Simulation summary

| formula | symmetry | case | functional | remark | result | experiment |
|---|---|---|---|---|---|---|
| LaCoC | P42/mmc | Sr substituting for La, 1 in 8 | HSE | doubtful: the k-mesh, or the interpolation on it, may be too coarse | density of states within about 0.4 eV of the Fermi level 0.403 states/eV per atom | - |
| Sc3Ga4Ge2 | P-62m | (10-10) surface, 5.9 Å film | DFT-LDA | - | density of states within about 0.2 eV of the Fermi level 0.513 states/eV per atom | - |
| Ba5Nb4O15 | P-3m1 | P substituting for O (site 3 of 3), 1 in 15 | HSE | - | computed widest gap near the Fermi level 0.640 eV; computed gap between filled and empty levels 0.000 eV | undoped Ba5Nb4O15 (P-3m1): band gap = 3.91 eV (powder, diffuse reflectance onset) |
| Rb2IrO2F4 | C2/m | (110) surface, 15.5 Å film | GGA-PBEsol | - | work function 4.0 eV | - |
| monoclinic ordered Mg0.4Zn0.1Cd0.5Se0.8Te0.2 | Cm | - | GGA-PBEsol | - | mean distance from Zn to its 4 nearest neighbours 2.499 Å; mean distance from Cd to its 4 nearest neighbours 2.642 Å | - |
| monoclinic ordered In0.875Ga0.125As0.75Sb0.25 | Pm | substitutional mercury on the indium site (Hg_{In}) (site 4 of 7), 7.14% Hg doping | GGA-PBEsol | - | computed gap between filled and empty levels 0.000 eV | - |
| tetragonal YbCu2Si2 | I4/mmm | (100) surface, d_slab = 7.8 Å | r²SCAN | - | mean distance to the nearest neighbour 2.459 Å; distance between the film's outermost nuclei 6.227 Å; shortest distance between two atoms 2.316 Å | - |
| Zr5Rh2Pt | Fmmm | - | MS-PBEl | - | density of states within about 0.4 eV of the Fermi level 1.114 states/eV per atom | - |
| monoclinic Ca2Pt2GaSn3 | Cm | neutral calcium on the platinum site (Ca_{Pt}) (next to 3 Ca, 2 Ga and 4 Sn), vs. pure elements, 32 atoms/cell | HSE | doubtful: it includes the strain energy of another functional's geometry | formation energy 3.4 eV | - |
| tetragonal PtPd12In3 | P4/mmm | neutral indium vacancy (V_{In}) (site 2 of 2), 32-site supercell | r²SCAN | - | density of states within about 0.4 eV of the Fermi level 1.021 states/eV per atom | - |
| rhombohedral YRh2PdGa4 | R-3m | (11-20) surface, d_slab = 4.2 Å | r²SCAN | - | density of states within about 0.2 eV of the Fermi level 0.553 states/eV per atom | - |
| monoclinic FeCoP4 | P2/m | - | PBEsol+DMFT | - | largest lasting moment of a d shell in the paramagnet 0.282 μB; largest instantaneous moment of a d shell 1.573 μB | - |
| monoclinic K2CdCl4 | C2/m | - | HSE | - | formation energy -1.7 eV per atom | - |
| triclinic ordered Zr0.75Ti0.25N | P-1 | neutral titanium vacancy (V_{Ti}), 32-site supercell | HSE | - | density of states within about 0.4 eV of the Fermi level 0.256 states/eV per atom | - |
| cubic RhCuAl2 | Fm-3m | substitutional lead on the aluminum site (Pb_{Al}), 1 out of 16 | r2SCAN+SOC | - | substitution energy 3.0 eV | - |
| monoclinic Ta6CoC3S6 | C2/m | neutral sulfur vacancy (V_{S}) (site 2 of 2), 32-site supercell | HSE | - | density of states within about 0.4 eV of the Fermi level 0.203 states/eV per atom; spin polarisation near the Fermi level -3.72 %; net spin moment of the cell 3.861 μB; largest spin moment on one atom 1.883 μB | - |
| cubic Ra2CaPtO6 | Fm-3m | substitutional nitrogen on the oxygen site (N_{O}), 1 out of 24 | GGA-PBEsol | - | substitution energy 3.9 eV | - |
| hexagonal ScTiPt | P-62m | - | GGA-PBEsol | - | reflectance at 589 nm 47.05 %; refractive index at 589 nm 3.174; extinction coefficient at 589 nm 2.560; refractive index at 193 nm 1.394; extinction coefficient at 193 nm 1.998 | - |
| triclinic ordered Hf0.875Zr0.125N | P-1 | neutral hafnium vacancy (V_{Hf}) (site 4 of 4), 32-site supercell | LDA (VWN) | - | density of states within about 0.4 eV of the Fermi level 0.254 states/eV per atom | - |
| tetragonal ordered ZrIn0.5Al0.5 | P4/mmm | (110) surface, d_slab = 6.5 Å | r2SCAN+rVV10 | - | density of states within about 0.2 eV of the Fermi level 0.878 states/eV per atom | - |
| RbSrSb | P4/nmm | (100) surface, 8.4 Å film | GGA-PBEsol | - | electron affinity 2.6 eV | - |
| BaSrCdPBi | Cmc21 | (100) surface, 4.6 Å film | GGA-PBEsol | - | ionization energy 3.2 eV | - |
| tetragonal Fe4Al3B2 | P4/mmm | substitutional platinum on the iron site (Pt_{Fe}) (14-fold site), 1 out of 16 | r²SCAN | - | density of states within about 0.4 eV of the Fermi level 0.293 states/eV per atom | - |
| tetragonal In2GaAs2Sb | I-4m2 | substitutional lead on the indium site (Pb_{In}), 1 out of 10 | r²SCAN | - | lattice constant a 4.336 Å; lattice constant c 18.53 Å; mean distance from the doped site to its 4 nearest neighbours 2.842 Å; change in volume per atom 1.480 % | - |
| monoclinic CsMgInAs2 | C2/m | - | revTPSS | doubtful: it includes the strain energy of another functional's geometry | formation energy -0.5 eV per atom | - |
| NbIr2 | I41/amd | (001) surface, 12.0 Å film | r²SCAN | - | density of states within about 0.2 eV of the Fermi level 0.682 states/eV per atom | - |
| rhombohedral RuNi2Cu | R3m | - | PET-OMat-S (machine-learned potential) | - | elastic constant C44 78.32 GPa; Poisson's ratio (Hill average) 0.306; longitudinal speed of sound in a polycrystal 5.733 km/s; transverse speed of sound in a polycrystal 3.028 km/s; elastic Debye temperature 440.5 K | - |
| trigonal Ta2W4CN5 | P3m1 | - | vdW-DF2 | - | formation energy -0.4 eV per atom | - |
| NbWSi2C4 | P3m1 | (11-20) surface, 6.3 Å film | HISS | doubtful: it includes the strain energy of another functional's geometry | surface energy 2.0 J/m² | - |
| monoclinic AcCN2F | P21/m | (010) surface, d_slab = 8.2 Å | r2SCAN+SOC | - | electron affinity 0.9 eV | - |
| rhombohedral Pt3Sn4 | R-3m | neutral tin vacancy (V_{Sn}) (6-fold site), 28-atom supercell, Sn-rich conditions | PET-MAD-S 1.6 (machine-learned potential) | - | formation energy 2.3 eV | - |
| monoclinic MgZnSnO4 | Cm | substitutional sulfur on the oxygen site (S_{O}) (site 5 of 6), 1 out of 16 | r²SCAN | - | computed widest gap near the Fermi level 0.517 eV; computed gap between filled and empty levels 0.417 eV | - |